How well do first-principles methods describe Sm3SbO3 (C2/m)?

Volume. Calculations give 19.97 Å³/atom with r2SCAN, 19.84 Å³/atom with r2SCAN+rVV10, 19.61 Å³/atom with PBEsol and 20.29 Å³/atom with PET-OMat-S (machine-learned potential). In the lab it is 19.74 Å³/atom (293 K, diffraction).